Within optB86b-vdW, heazlewoodite (trinickel disulfide) is found to have a vL of 5.94 km/s, a transverse sound velocity of 3.09 km/s and a θD of 434 K.
Within vdW-DF-cx, cubic cadmium sulphide (F-43m, cubic) is found to have a vL of 4.10 km/s, a transverse sound velocity of 1.81 km/s and a θD of 205 K. When CdS (hexagonal, point group 6mm, P63mc) is measured, the transverse speed of sound is 1800 m/s (single crystal, shear mode). When CdS (wurtzite, P63mc) is measured, the longitudinal speed of sound is 4.24 km/s and the Debye temperature is 215 K (calorimetric, low-temperature limit).
Within BLYP, CoSb2O6 (P42/mnm) is found to have a vL of 6.50 km/s, a transverse sound velocity of 3.62 km/s and a θD of 514 K.
Within optB86b-vdW, cubic magnesium silicide is found to have a vL of 7.64 km/s, a transverse sound velocity of 4.82 km/s and a θD of 570 K. Experiment gives Mg2Si (Fm-3m) a Debye temperature of 578 K (from elastic constants, from measured elastic constants).
Within OFR2, rock-salt hafnium mononitride is found to have a vL of 6.03 km/s, a transverse sound velocity of 3.40 km/s and a θD of 491 K. Measurements on it find a Debye temperature of 421 K (B1, calorimetric, computed per mole of metal atoms, not per mole of all atoms, low-temperature specific heat).
iridium was studied in rev-vdW-DF2, where its vL equals 5.47 km/s, its transverse sound velocity equals 3.20 km/s and its θD equals 433 K. Measurements on it find a longitudinal speed of sound of 5380 m/s (fcc, 293 K), a transverse speed of sound of 3050 m/s, or 3.05 km/s (fcc) and a Debye temperature of 420 K (calorimetric, limit T to 0 K).
Within optB88-vdW, orthorhombic NGO is found to have a vL of 6.13 km/s, a transverse sound velocity of 3.29 km/s and a θD of 477 K. When it is measured, the Debye temperature is 514.2 K (77 K, from elastic constants, ultrasonic elastic constants).
Within rVV10, zinc-blende AlAs (F-43m) is found to have a vL of 5.75 km/s, a transverse sound velocity of 3.34 km/s and a θD of 380 K. Experiment gives it a longitudinal speed of sound of 5.7 km/s (approximate, derived from GaAs/AlAs superlattice line frequencies with elastic model, along growth axis, Raman folded acoustic phonons) and a Debye temperature of 416 K (single crystal).
chalcopyrite copper indium sulfide was studied in LDA, where its vL equals 4.94 km/s, its transverse sound velocity equals 2.39 km/s and its θD equals 291 K. In experiments on it, the Debye temperature is 273 K (roquesite, extrapolated to 0 K).
Within rVV10, pyrite-type nickel diselenide (Pa-3, cubic) is found to have a vL of 4.35 km/s, a transverse sound velocity of 2.26 km/s and a θD of 286 K. Experiment gives it a Debye temperature of 297 K (calorimetric, near 0 K, from T^3 law).
Within rev-vdW-DF2, α-zirconium (P63/mmc, hexagonal) is found to have a vL of 4.62 km/s, a transverse sound velocity of 2.22 km/s and a θD of 260 K. When it is measured, the longitudinal speed of sound is 4.698 km/s (polycrystal, ultrasonic interferometry), the transverse speed of sound is 2250 m/s (hexagonal, 298 K) and the Debye temperature is 290 K (compiled low-temperature limit).
chalcopyrite copper iron sulfide was studied in revPBE, where its vL equals 4.94 km/s, its transverse sound velocity equals 2.39 km/s and its θD equals 301 K. Experimentally, it has a longitudinal speed of sound of 4.72 km/s (tetragonal chalcopyrite, ceramic, 300 K, ultrasonic 5 MHz transducer), a transverse speed of sound of 2.536 km/s (tetragonal chalcopyrite, ceramic, 300 K, ultrasonic 5 MHz transducer) and a Debye temperature of 319 K (tetragonal chalcopyrite, ceramic, 300 K, from elastic constants, derived from ultrasonic sound velocities).
rhombohedral Bi2Te3 (R-3m) was studied in r2SCAN+rVV10, where its vL equals 2.66 km/s, its transverse sound velocity equals 1.55 km/s and its θD equals 151 K. When it is measured, the longitudinal speed of sound is 2600 m/s, or 2.6 km/s (bulk reference value), the transverse speed of sound is 1.55 km/s (polycrystal, 300 K, resonant ultrasound) and the Debye temperature is 155 K (rhombohedral).
Within rev-vdW-DF2, CaF2 (Fm-3m) is found to have a vL of 6.59 km/s, a transverse sound velocity of 3.59 km/s and a θD of 496 K. In the lab, CaF2 (Fm-3m) shows a longitudinal speed of sound of 6.696 km/s (273.1 K, Hill average of single-crystal constants), a transverse speed of sound of 3.68 km/s (273.1 K, Hill average of single-crystal constants) and a Debye temperature of 470 K (calorimetric, Debye fit near T = 0.3 theta).
cadmium tin phosphide chalcopyrite was studied in vdW-DF2, where its vL equals 4.27 km/s, its transverse sound velocity equals 2.40 km/s and its θD equals 259 K. When it is measured, the Debye temperature is 264 K (chalcopyrite).
Within r2SCAN+D4, spinel LiTi2O4 (Fd-3m) is found to have a vL of 7.99 km/s, a transverse sound velocity of 4.45 km/s and a θD of 671 K. When it is measured, the Debye temperature is 700 K (normal spinel, ceramic, 0 K, calorimetric, heat-pulse calorimetry).